According to MACE-MPA-0 (machine-learned potential), Ca3BeO4 in I-42m, no. 121 (remark: doubtful: it relaxed to a cell whose proportions differ from the given one's by over 8%) has a V/N of 13.9 Å³ per atom. At the PET-OMat-S (machine-learned potential) level, Al5Pt4Ni in P4/mmm, no. 123 shows a V/N of 14.2 Å³ per atom. At the r²SCAN+SOC level, LaTaC2 in R-3m shows a V/N of 14.6 Å³ per atom. According to MS0, VZr2C3 in I4/mmm, no. 139 has a V/N of 11.8 Å³ per atom. According to DFT-r2SCAN, ZnLaPO in P4/nmm, no. 129 has a V/N of 18.1 Å³ per atom. According to DFT-r2SCAN, Cu2Ti3AgPt4 in Pmmm, no. 47 has a V/N of 14.8 Å³ per atom. According to PET-OMat-S (machine-learned potential), Nb2Hf2CN3 in Pmm2, no. 25 has a V/N of 11.5 Å³ per atom. At the DFT-r2SCAN level, AuYP in P-6m2, no. 187 shows a V/N of 20.0 Å³ per atom. At the PBE0-1/3 level, Zn5S4Te in I-4m2, no. 119 shows a V/N of 21.5 Å³ per atom. At the DFT-PBEsol level, KNa2Sc3Se6 in Cm shows a V/N of 23.8 Å³ per atom. At the r²SCAN+D3(BJ) level, ilmenite-type magnesium metagermanate ([0001] axis strained uniaxially by -3%) shows a V/N of 9.4 Å³ per atom. In the lab, unstrained MgGeO3 (R-3) shows a volume of 9.67 Å³/atom (diffraction). According to GFN1-xTB (tight binding), Al4PAs2Sb in R3m (+3% uniaxial strain along [0001]) has a V/N of 22.7 Å³ per atom.